beta-Yb$_2$Si$_2$O$_7$ was studied in r2SCAN, where its modulus of rigidity (G) equals 67 GPa and its Young's modulus (Y) equals 175 GPa. In the lab, Yb2Si2O7 (C2/m) shows a shear modulus of 62 GPa and a Young's modulus of 162 GPa.

Within r2SCAN+rVV10, ZnAl$_2$TaS$_6$ [P2/c, #13] is found to have a magnetic moment of 0.0 μ_B/atom.

Zn$_3$O$_2$Te [P1, #1] was studied in r2SCAN+rVV10, where its magnetic moment equals 0.0 μ_B/atom.

Na$_2$FeIrO$_6$ [P2$_1$/c, #14] was studied in r2SCAN+U, where its volume per atom equals 11 Å³ per atom.

Within r2SCAN, Zn3CoTaN4 [Pm] is found to have a formation energy of -0.4 eV atom⁻¹.

TaC$_2$O$_6$ [P$\bar{1}$, #2] was studied in r2SCAN+rVV10, where its crystal density equals 4.17 g/cm³, its energy above the convex hull of competing phases equals 114 meV per atom and its cohesive energy E$_c$ equals 6.45 eV atom⁻¹.

Within r2SCAN+D4, La$_2$PtBiSb [P$\bar{6}$m2, #187] is found to have a crystal density of 8.86 g/cm³, an energy above the convex hull of competing phases of 59 meV per atom and a density of states at the Fermi energy of 0.01 per eV per atom.

TiVO$_4$ [P2/m, #10] was studied in r2SCAN+U, where its formation energy equals -2.9 eV atom⁻¹.

Within r2SCAN, LaZnO$_2$ [P4mm, #99] is found to have a formation energy of -2.6 eV atom⁻¹.

Mo$_3$B [Cmcm, #63] was studied in r2SCAN, where its volume per atom equals 13 Å³ per atom.

Cd$_2$Ga$_3$P$_3$Se$_2$ [Cmc2$_1$, #36] was studied in r2SCAN+rVV10, where its crystal density equals 4.95 g/cm³, its energy above the convex hull of competing phases equals 34 meV per atom and its cohesive energy E$_c$ equals 3.34 eV atom⁻¹.

Within DD-r2SCANH with spin-orbit coupling, NbVO$_5$ [Cm, #8] is found to have a theoretical E$_{gap}$ of 3.2 eV.

Co$_3$Ga$_4$ [R$\bar{3}$m, #166] was studied in r2SCAN, where its formation energy equals -0.2 eV atom⁻¹.

Ta$_2$Mn$_3$Ge [P6$_3$/mmc, #194] was studied in r2SCAN, where its modulus of rigidity (G) equals 118 GPa and its Young's modulus (Y) equals 290 GPa.

chalcopyrite AgAlSe$_2$ [I$\bar{4}$2d, #122] was studied in r2SCAN+rVV10, where its magnetic moment equals 0.0 μ_B/atom.

Within r2SCAN, Ti$_2$MoN$_4$ [Cmmm, #65] is found to have a formation energy of -1.1 eV atom⁻¹.